Simulation summary

At the HSE06 level, Ag substituting for Ge in K2MnGeF6 (R-3) (1 in 4) (remark: doubtful: the run may have ended in a false, metastable or unconverged electronic or spin state) shows a calculated maximum gap around the Fermi energy of 3.738 eV.
At the DD-RSH-CAM level, Ge incorporated on the Sn sublattice (Ge_Sn) in BeAg2SnS4 (I-4, No. 82) (1 out of 4) shows a calculated maximum gap around the Fermi energy of 2.590 eV and a calculated ε(lowest unoccupied) − ε(highest occupied) of 2.590 eV.
At the DD-RSH-CAM level, wolframite-type ScTaO4 shows a calculated maximum gap around the Fermi energy of 7.125 eV and a calculated ε(lowest unoccupied) − ε(highest occupied) of 7.125 eV.
At the HSE06 level, As incorporated on the Cu sublattice (As_Cu) in chalcopyrite CuAlS2 (1 out of 10) shows a calculated maximum gap around the Fermi energy of 1.997 eV and a calculated ε(lowest unoccupied) − ε(highest occupied) of 1.997 eV. Experiment gives undoped CuAlS2 (I-42d) a band gap of 3.4 eV.
At the r2SCAN0 level, RbLaS2 (R-3m, No. 166) shows a calculated maximum gap around the Fermi energy of 4.596 eV and a calculated ε(lowest unoccupied) − ε(highest occupied) of 4.596 eV. Experiment gives RbLaS2 (R-3m) a band gap of 3.84 eV (doped, band edge in photoluminescence excitation).
According to AM05, cubic Y2O3 has a calculated maximum gap around the Fermi energy of 4.216 eV and a calculated ε(lowest unoccupied) − ε(highest occupied) of 4.216 eV. Experimentally, it has a band gap of 5.6 eV (cubic).
At the DSH level, Ag2HgBr2I2 (P2, No. 3) shows a calculated maximum gap around the Fermi energy of 2.943 eV and a calculated ε(lowest unoccupied) − ε(highest occupied) of 2.943 eV.
According to TASK, Ag2SiS3 (Cc, No. 9) has a calculated maximum gap around the Fermi energy of 2.637 eV and a calculated ε(lowest unoccupied) − ε(highest occupied) of 2.637 eV.
According to r2SCAN, In incorporated on the Si sublattice (In_Si) in GeSiO4 (I-4, No. 82) (x_In = 12.5%) has a calculated maximum gap around the Fermi energy of 4.601 eV and a calculated ε(lowest unoccupied) − ε(highest occupied) of 0.181 eV.
At the HSE06 level, a neutral P-on-As antisite (site 2 of 3) in Ga7P3As3Sb (Cm) (42-atom cell) shows a calculated maximum gap around the Fermi energy of 0.573 eV and a calculated ε(lowest unoccupied) − ε(highest occupied) of 0.573 eV.
According to HSE06, KAlSiO4 (I-4, No. 82) has a calculated maximum gap around the Fermi energy of 6.463 eV and a calculated ε(lowest unoccupied) − ε(highest occupied) of 6.463 eV.
According to HSE06, melilite-type Ba2MgGe2O7 has a calculated maximum gap around the Fermi energy of 5.527 eV and a calculated ε(lowest unoccupied) − ε(highest occupied) of 5.527 eV.
According to HSE06, the neutral Au vacancy (V_Au) in a sheet of AuCoF6 (calculated in a cell of 32 atoms) has a calculated maximum gap around the Fermi energy of 2.361 eV, a calculated ε(lowest unoccupied) − ε(highest occupied) of 0.000 eV, a total spin moment per cell of 13 Bohr magnetons and a max. atomic spin moment m_s of 2.679 Bohr magnetons.
At the N12-SX level, ZrSn3S8 (P3m1, No. 156) shows a calculated maximum gap around the Fermi energy of 1.994 eV and a calculated ε(lowest unoccupied) − ε(highest occupied) of 1.994 eV.
At the PBEsol level, the neutral P vacancy (V_P) (9-fold site) in Cs3RbAg2P2 (Pm, No. 6) (calculated in a cell of 32 atoms) shows a calculated maximum gap around the Fermi energy of 0.875 eV and a calculated ε(lowest unoccupied) − ε(highest occupied) of 0.000 eV.
At the HISS level, a sheet of MgAl2Se4 shows a calculated maximum gap around the Fermi energy of 2.704 eV and a calculated ε(lowest unoccupied) − ε(highest occupied) of 2.704 eV.
At the HSE06 level, the neutral In vacancy (V_In) in Hf2Pt2InSb (Fdd2, No. 43) (calculated in a cell of 24 atoms) shows a calculated maximum gap around the Fermi energy of 0.585 eV and a calculated ε(lowest unoccupied) − ε(highest occupied) of 0.000 eV.
According to HSE06, neutral interstitial O (O_i) in Cd2HgZn3Se6 (P3m1, No. 156) (calculated in a cell of 36 atoms) has a calculated maximum gap around the Fermi energy of 1.184 eV and a calculated ε(lowest unoccupied) − ε(highest occupied) of 1.184 eV.
At the LC-ωPBE level, C substituting for Ge in B20 RuGe (P213) (1 in 16) shows a calculated maximum gap around the Fermi energy of 4.655 eV and a calculated ε(lowest unoccupied) − ε(highest occupied) of 4.655 eV. When undoped RuGe (B20 cubic, P213) is measured, the band gap is 0.15 eV (ceramic, electrical resistivity).
At the HSE06 level, In incorporated on the B sublattice (In_B) in Ga2AlBN4 (P-42m, No. 111) (1 out of 4) shows a calculated maximum gap around the Fermi energy of 3.738 eV and a calculated ε(lowest unoccupied) − ε(highest occupied) of 3.738 eV.
At the RS-DDH level, Rh incorporated on the Si sublattice (Rh_Si) in zincblende SiGe (F-43m, No. 216) (1 out of 16) shows a calculated maximum gap around the Fermi energy of 0.490 eV and a calculated ε(lowest unoccupied) − ε(highest occupied) of 0.000 eV. In experiments on Si0.5Ge0.5 (alloy, amorphous), the optical gap is 1.43 eV (film, hydrogenated a-Si,Ge:H, about 50 at.% Ge, magnetron sputtered, Tauc plot).
According to LDA, the neutral O self-interstitial (O_i) in TiMn2O6 (P-31m, No. 162) (calculated in a cell of 27 atoms) (remark: not the ground state) has a calculated maximum gap around the Fermi energy of 0.771 eV and a calculated ε(lowest unoccupied) − ε(highest occupied) of 0.771 eV.
At the HSE12 level, As substituting for Sb in Zn3SbI3 (Pm) (1 in 4) shows a calculated maximum gap around the Fermi energy of 2.239 eV and a calculated ε(lowest unoccupied) − ε(highest occupied) of 2.239 eV.
According to HSE06, Ag substituting for Zn in ilmenite-type ZnSiO3 (R-3) (1 in 8) has a calculated maximum gap around the Fermi energy of 3.255 eV, a calculated ε(lowest unoccupied) − ε(highest occupied) of 1.433 eV, a total spin moment per cell of 1 Bohr magnetons and a max. atomic spin moment m_s of 0.545 Bohr magnetons.